First-principles data

DFT (PBE) predicts that Co2Ni2CuPd (space group P3m1) (2 + 2 superlattice) has a volume per atom of 12.0 Å³ per atom.
DFT (PBE) predicts that YCu2SiGe (space group I4mm) has a volume per atom of 16.5 Å³ per atom.
PET-OMat-S (machine-learned potential) predicts that InAlNAs (space group Pmm2) has a volume per atom of 18.8 Å³ per atom.
PET-OMAD-S (machine-learned potential) gives In2Al2As2BiSb (space group Pmm2) ((2,2) superlattice) a volume per atom of 29.1 Å³ per atom.
PET-OMat-S+D3(BJ) (machine-learned potential) gives AlBNP (space group P-6m2) a volume per atom of 14.0 Å³ per atom.
PET-OMAD-S+D3(BJ) (machine-learned potential) gives Mo4S4Se3Te (space group Pm) a volume per atom of 18.0 Å³ per atom.
MACE-MPA-0 (machine-learned potential) predicts that PdNiSi2 (space group Pmn21) has a volume per atom of 13.5 Å³ per atom.
PET-OMat-S (machine-learned potential) gives NiPdGeSi (space group Pm) ((2,2) superlattice) a volume per atom of 14.4 Å³ per atom.
MACE-MPA-0+D3(BJ) (machine-learned potential) gives orthorhombic CaCl2 (space group Pnnm) a volume per atom of 27.4 Å³ per atom. When it is measured, the volume is 28.09 Å³/atom (diffraction).
DFT (PBEsol) gives Y2CF (space group R-3m) a volume per atom of 15.7 Å³ per atom.
PET-OMAD-S+D3(BJ) (machine-learned potential) gives CdHgSe2 (space group P3m1) (3 + 3 superlattice) a volume per atom of 27.6 Å³ per atom.
DFT (PBEsol) predicts that AgAu (space group P4/nmm) ((4,4) superlattice) has a volume per atom of 16.8 Å³ per atom.
MACE-MPA-0 (machine-learned potential) gives Al3PSbAs (space group Pmm2) ((1,1) superlattice) a volume per atom of 24.2 Å³ per atom.
DFT (LDA) gives 2H-CuGaO2 (space group P63/mmc) a volume per atom of 10.7 Å³ per atom. In experiments on CuGaO2 (R-3m), the volume is 11.32 Å³/atom (diffraction).
MACE-MPA-0 (machine-learned potential) predicts that BaSrTaSnO6 (space group P4mm) ((1,1) superlattice) has a volume per atom of 14.6 Å³ per atom.
DFT (PBE) predicts that Ga3AlP2Sb2 (space group Cm) has a volume per atom of 25.1 Å³ per atom.